Calculated properties

| Formula | Symmetry | System | Theory | Remark | Result | measured |
|---|---|---|---|---|---|---|
| ordered Sn0.5Si0.5O2 | C2 | +3% (100) biaxial strain, out-of-plane dimension fixed | HSE06@PBE | - | calculated Eg 3.97 eV | - |
| ScZr3Si4 | Imm2 | biaxially strained by +2% in the (001) plane | DFT (LDA) | - | DOS near EF (about ±0.2 eV) 0.494 states/eV per atom | - |
| ordered InTe0.5Se0.5 | R3m | - | PET-OMat-S+D3(BJ) (machine-learned potential) | - | polycrystalline shear modulus in the Voigt-Reuss-Hill approximation 14.33 GPa; VRH-averaged elastic modulus E 36.25 GPa; stiffness matrix element C11 56.28 GPa; stiffness matrix element C12 20.32 GPa; stiffness matrix element C13 12.27 GPa; stiffness matrix element C33 36.57 GPa | - |
| ZrTi5N4O6 | Cm | - | DFT-PBE | - | d_min(Zr–first shell) 2.010 Å; longest Zr bond length in the first coordination shell 2.269 Å | - |
| hcp Cu | P63/mmc | -1.2% biaxial strain in the (11-20) plane | PET-OMat-S (machine-learned potential) | - | average volume per atom 11.7 Å³ per atom | unstrained Cu (Fm-3m): volume = 11.81 Å³/atom (diffraction) |
| hexagonal BN | - | biaxially strained by -2% in the (0001) plane | rev-vdW-DF2 | - | εzz (z normal to the (0001) plane) -0.337 % | - |
| RbLaS2 | R-3m | [0001] axis strained uniaxially by -0.8% | DFT-PBEsol | - | average Poisson strain 0.188 % | - |
| 1T-TiS2 | P-3m1 | -1% biaxial strain in the (0001) plane | DFT (LDA) | - | E_strain 1.924 meV/atom; avg. in-plane stress (+ = tension) -1.740 GPa | - |
| β-Li2SO4 | P21/c | [010] axis strained uniaxially by -1% | RPBE | - | average volume per atom 13.1 Å³ per atom | unstrained Li2SO4 (P21/c): volume = 11.70 Å³/atom (diffraction) |
| Mo6AlSi | Pm-3 | - | DFT (LDA) | - | average volume per atom 14.3 Å³ per atom | - |
| 2H-LiNbS2 | P63/mmc | - | CHGNet 0.3.0 (machine-learned potential) | - | average volume per atom 15.9 Å³ per atom | volume = 15.49 Å³/atom (diffraction) |
| SnCdO2 | P4mm | - | PBE+D3(BJ) | - | orientationally averaged effective hole mass (harmonic average) 0.734 m_e | - |
| B2AlAsSb2 | P3m1 | - | PBE+D3 | - | calculated smallest direct gap 1.261 eV | - |
| beta-LiAl | - | +1.5% (001) biaxial strain, out-of-plane dimension fixed | revPBE | without LO-TO splitting | highest-frequency Γ mode without LO–TO splitting 369 cm^-1 | - |
| Sn2ZrTiO6 | P4mm | - | DFT-PBE | - | average volume per atom 14.3 Å³ per atom | - |
| zinc-blende NbN | F-43m | - | PW91 | doubtful: it includes the strain energy of another functional's geometry | total-energy difference E − E_P63/mmc 392.1 meV/atom | - |